PBEsol gives rutile TiO₂ (space group No. 136) (biaxial ε∥ = +3.6%, (001) plane) (remark: without LO-TO splitting) a maximum zone-center phonon frequency (no LO-TO splitting) of 732 cm⁻¹. In experiments on unstrained TiO2 (rutile, P42/mnm), the highest zone-centre phonon is 826 cm⁻¹ (Raman-active B2g mode). PBE gives ZrFe₄Sb₂ (space group No. 136) a magnetic moment per atom of 1.15 μ_B/atom. GFN1-xTB (tight binding) predicts that Ga3AlAs4 (space group I-42m) (+1.5% biaxial strain in the (100) plane) has a V/N of 23.8 Å³/atom. GFN1-xTB (tight binding) gives In2PAs (space group F-43m) a minimum optical phonon frequency ω_min at the Γ point (imaginary modes negative) of 17.91 cm⁻¹. MACE-MPA-0 (machine-learned potential) predicts that Ga₄AlP₄As (space group No. 44) has a ΔHf of -0.45 eV atom⁻¹. PBE predicts that GeSc₂Se₂Te₂ (space group No. 119) (+2.25% uniaxial strain parallel to [100]) has a strain energy of 4.308 meV/atom and a uniaxial stress (+ tensile, − compressive) of 2.373 GPa. GW (G0W0@PBEsol) predicts that zincblende InP has a computed band-gap energy of 1.17 eV. Experimentally, InP (F-43m) has a band gap of 1.42 eV. r2SCAN predicts that Ti₄Co₇Ge₆ (space group No. 229) (P = 3 GPa) has a DOS near EF (about ±0.4 eV) of 0.526 states/eV per atom. GFN1-xTB (tight binding) predicts that zincblende BP (biaxial ε∥ = +0.75%, (001) plane) has a computed band-gap energy of 1.96 eV. Experimentally, unstrained BP (F-43m) has a band gap of 2.1 eV (indirect). MS2 gives CrSb (space group No. 63) a DOS near EF (about ±0.4 eV) of 0.505 states/eV per atom, a spin polarization near the Fermi level of 36.74 % and a maximum local spin moment of 2.991 μ_B. As measured, CrSb (B8_1 (NiAs type), P63/mmc) has an ordered moment of 2.7 μB (for Cr, given as 2S, below Neel point, neutron diffraction). PBE gives CsCl-type TlBr (space group No. 221) (same cell size and shape as TlI) a hole effective mass (harmonic mean over directions) of 0.489 m_e. Experiment gives unstrained TlBr (cubic, Pm-3m) a hole mass of 0.7 m_e (polaron). PBEsol+D3(BJ) predicts that LiAlCl₂Br₂ (space group No. 8) (remark: doubtful: it includes the strain energy of another functional's geometry) has a ΔHf of -1.64 eV atom⁻¹. PBEsol gives V2AlGaO6 (space group R3) a V/N of 9.5 Å³/atom. vdW-DF2 predicts that Ga5AlP5As (space group Cm) (+1% biaxial strain in the (001) plane, other dimensions held) has a hole effective mass (harmonic mean over directions) of 0.244 m_e. PET-OMat-S (machine-learned potential) predicts that Re₂Co₄TlGa (space group No. 166) (remark: not the ground state) has a V/N of 13.7 Å³/atom. vdW-DF-cx gives MoReS₄ (space group No. 160) a V/N of 17.3 Å³/atom. PBE predicts that HfNF (space group No. 216) (-2.4% uniaxial strain parallel to [111]) has a strain energy of 2.496 meV/atom and a uniaxial stress (+ tensile, − compressive) of -3.172 GPa. PBE predicts that Ba₄Zn₂AsPBi₂ (space group No. 8) has a shortest Bi nearest-neighbour distance of 2.896 angstrom and a d_max from Bi to its first coordination shell of 2.931 angstrom. PBE predicts that rock-salt CaSe (space group Fm-3m) has a computed direct gap Eg,dir of 2.995 eV. In experiments on CaSe (Fm-3m), the smallest direct gap is 4.9 eV (NaCl type, single crystal, 2 K, direct gap at X point). PBEsol gives Cd₂AsCl (space group No. 160) (+2.4% biaxial (0001) strain at constant perpendicular cell length) a strain energy of 9.123 meV/atom and a mean in-plane stress σ∥ (positive = tensile) of 2.203 GPa. GFN1-xTB (tight binding) predicts that 2H-Si (+2.4% axial strain along [0001] at fixed cross-section) has an electron band mass of 0.55 m_e. When unstrained Si (Fd-3m) is measured, the electron mass is 0.26 mₑ (a conductivity mass). PBE predicts that antifluorite Li₂Te (space group No. 225) has a V/N of 23.0 Å³/atom. In experiments on it, the volume is 22.93 Å³/atom (diffraction). PBEsol predicts that TiGeSiO₆ (space group No. 3) has a computed band-gap energy of 4.25 eV. MACE-MPA-0 (machine-learned potential) predicts that TiZr2HfSi4 (space group Pmm2) has a V/N of 17.2 Å³/atom. MACE-MPA-0 (machine-learned potential) gives a 2D slab of CuAlPBr (in-plane strain: -1%, biaxial) a strain energy of 0.562 meV/atom and a mean in-plane stress (σxx + σyy)/2 (negative in compression) of -0.289 N/m. PBEsol predicts that HfZrSi₂ (space group No. 26) has a DOS near EF (about ±0.2 eV) of 0.254 states/eV per atom. PBE predicts that KNbO₃ (space group No. 221) (biaxial ε∥ = +2%, (001) plane) has a minimum optical phonon frequency ω_min at the Γ point (imaginary modes negative) of -321.5 cm⁻¹. PBE gives BaSrHf₂O₆ (space group No. 123) (biaxial ε∥ = +1%, (001) plane) an electron band mass of 0.49 m_e. HSEsol gives Y₂Ti₂O₅S₂ (space group No. 139) (P = 4 GPa) a computed band-gap energy of 1.75 eV. In experiments on Y2Ti2O5S2 (Ruddlesden-Popper type layered perovskite, tetragonal, I4/mmm) at ambient pressure, the band gap is 1.9 eV (powder, UV-vis diffuse reflectance spectroscopy). MACE-MPA-0 (machine-learned potential) gives Hf₂Zr₂N₃ (space group No. 160) a stiffness matrix element C44 of 63.45 GPa, a Voigt-Reuss-Hill Poisson ratio ν_VRH of 0.317, a polycrystalline longitudinal sound velocity of 5.751 km/s, a polycrystalline shear wave velocity of 2.980 km/s and a Debye temperature (elastic) of 416.0 K. PET-OMat-S (machine-learned potential) predicts that TaNbN2 (space group P3m1) (remark: without LO-TO splitting) has a maximum zone-center phonon frequency (no LO-TO splitting) of 670 cm⁻¹. PBE predicts that rocksalt RbBr (remark: without LO-TO splitting) has a maximum zone-center phonon frequency (no LO-TO splitting) of 76 cm⁻¹. As measured, RbBr (Fm-3m) has a highest zone-centre phonon of 88 cm⁻¹ (film, far-infrared transmission).